formula, space group, system, method, mean atomic volume [A^3/atom], measured
Mg2SiGeO6, C2/m, -, r2SCAN meta-GGA, 8.6, -
HfZrNbN3, P63mc, -, OFR2, 11.3, -
Ti8Fe2ZnCd, I4/mmm, +1.5% uniaxial strain along [001], PET-OMat-S (machine-learned potential), 15.9, -
Mg3InGe8, R-3m, -, AM05, 21.5, -
Y2RhNi, P4/mmm, -, r2SCAN meta-GGA, 19.6, -
Hf6PtAl2, P-62m, -, vdW-DF-cx, 19.7, -
BaHgSe2, Amm2, +1% uniaxial strain along [100], PET-MAD-S 1.6 (machine-learned potential), 32.2, "unstrained BaHgSe2 (Pmc21): volume = 30.76 Å³/atom (153 K, diffraction)"
Sr2AgMg, Amm2, -, PET-OMAD-S (machine-learned potential), 33.9, -
Mg4HgTe5, R3m, -, r2SCAN meta-GGA, 34.1, -
ScY2AlN4, I-4, -, DFT-LDA, 14.5, -
NbPd2, Immm, -, DFT-LDA, 14.9, -
NbRu2RhAl2, P4mm, -, revTPSS, 14.1, -
NaRbO2, Imm2, -, DFT (PBEsol), 18.8, -
2H-WS2, -, -, PET-OMat-S+D3(BJ) (machine-learned potential), 17.6, volume = 17.68 Å³/atom (diffraction)
Mg2ZnCdTe4, Pm, +2.4% biaxial strain in the (001) plane, OFR2, 32.7, -
Sn3PbF4Br4, Cm, -, r2SCAN+rVV10, 25.7, -